Within PET-OMAD-S (machine-learned potential), intermetallic Zr4PdAu (I422, #97) is found to have an enthalpy of formation of -0.43 eV/atom.
LaAu2GeSi (I4mm) was studied in hybrid DFT (HSE06), where its lowest q = 0 optical phonon frequency ν_opt (minus sign if imaginary) equals 49.85 cm⁻¹.
Within r2SCAN+SOC, Cu2ZnAsS4 (I-42m) (remark: doubtful: it includes the strain energy of another functional's geometry) is found to have an enthalpy of formation of -0.38 eV/atom.
corundum-type indium oxide (+1.5% biaxial strain in (11-20), no Poisson relaxation) was studied in DFT (r2SCAN), where its average nearest-neighbour interatomic distance equals 2.147 angstrom, its shortest center-to-vertex distance in the In coordination polyhedron equals 2.145 angstrom and its distance from In to its farthest first-shell neighbor equals 2.287 angstrom.
LaFe2Si (lanthanum iron silicide) (C2/m, #12) was studied in optB88-vdW, where its calculated Eg equals 0.00 eV.
CdSnS2 (cadmium tin sulfide) (Amm2, #38) was studied in DFT (LDA), where its lowest q = 0 optical phonon frequency ν_opt (minus sign if imaginary) equals 42.50 cm⁻¹.
Within DFT (r2SCAN), Zr5Mo (Cmmm) is found to have a calculated Eg of 0.00 eV.
Within DFT (LDA), MgCdHgS3 (magnesium cadmium mercury sulfide) (Imm2, #44) (remark: doubtful: the cell isn't fully relaxed) is found to have an atomic volume of 23.8 Å^3/atom.
intermetallic Cu3In2 (P-3m1, #164) was studied in MACE-MPA-0 (machine-learned potential), where its enthalpy of formation equals 0.04 eV/atom.
ZrTiRu2N4 (zirconium titanium ruthenium nitride) (Pmmm, #47) was studied in MVS, where its net spin moment equals 0.16 Bohr magnetons per atom.
TiNb3C2P2 (P3m1, #156) was studied in hybrid DFT (HSE06), where its calculated Eg equals 0.00 eV.
Sr2Ni3P4 (strontium nickel phosphide) (P-4m2, #115) was studied in DFT-PBEsol, where its electron-phonon resistivity at 300 K equals 27.7 uOhm cm.
intermetallic ScZrIn (I4mm, #107) was studied in DFT (r2SCAN), where its lowest q = 0 optical phonon frequency ν_opt (minus sign if imaginary) equals 128.3 cm⁻¹.
CdSnGe2As4 (I-4, #82) was studied in vdW-DF3-opt1 (remark: doubtful: the cell and its end members may not have kept one structure), where its energy relative to the composition-weighted average of CdGeAs2 and SnGeAs2 in their I-42d forms equals 36.17 meV atom⁻¹.
Experimentally, CoFe0.5Al0.5 (Pm-3m) has an ordered moment of 2.68 μB (film, 10 nm, for Fe, 300 K, XMCD sum rules). full-Heusler Co2FeAl was studied in DFT (LDA), where its DOS near EF (about ±0.2 eV) equals 0.468 states/eV per atom, its mean magnitude of the group velocity on the Fermi surface equals 3.999 10⁵ m/s, its electron spin polarization in an energy window around EF equals -4.63 % and its max. atomic spin moment ms equals 2.549 μ_B.
TaCuGe (tantalum copper germanide) (P6_3/mmc, #194) was studied in DFT-PBEsol, where its enthalpy of formation equals -0.07 eV/atom.
Within PET-MAD-S 1.6+D3(BJ) (machine-learned potential), Cd3Hg2Zn3S8 (cadmium mercury zinc sulfide) (P3m1, #156) (external pressure of 3 GPa) (remark: without LO-TO splitting) is found to have an ω_max(Γ) of 360 cm⁻¹.
Within r2SCAN+D3(BJ), TiGe2O6 (P-31m, #162) is found to have a static dielectric constant κ of 32.4.
Within DFT (r2SCAN), Sr2ZnO2Br2 (C2/m) (+1% biaxial strain in the (100) plane, other dimensions held) is found to have an average nearest-neighbour interatomic distance of 2.377 angstrom, a shortest center-to-vertex distance in the O coordination polyhedron of 1.793 angstrom and a distance from O to its farthest first-shell neighbor of 1.793 angstrom.
Rb3K2AgBiSb (R3m, #160) was studied in hybrid DFT (HSE06), where its enthalpy of formation equals -0.43 eV/atom.
Within DD-r2SCANH, BaZnTe2O7 (Ama2, #40) is found to have a calculated Eg of 4.54 eV.
In the lab, BeSe (F-43m) shows a highest zone-centre phonon of 501 cm⁻¹ (film, Raman scattering). Within DFT-PBEsol, beryllium selenide (P4_2/mnm, #136) (remark: without LO-TO splitting) is found to have an ω_max(Γ) of 567 cm⁻¹.
Within PBEsol+DMFT, MgMo2Si2 (magnesium molybdenum silicide) (P4/mbm, #127) is found to have a largest local d moment surviving at long times in the paramagnet of 0.060 μ_B, a largest equal-time local magnetic moment of any d shell of 1.679 μ_B and a m*/m_band of 1.090.
Within hybrid DFT (HSE06), CaPd2Sn (R-3m) (+1.5% uniaxial strain along [1-100]) is found to have an atomic volume of 21.5 Å^3/atom.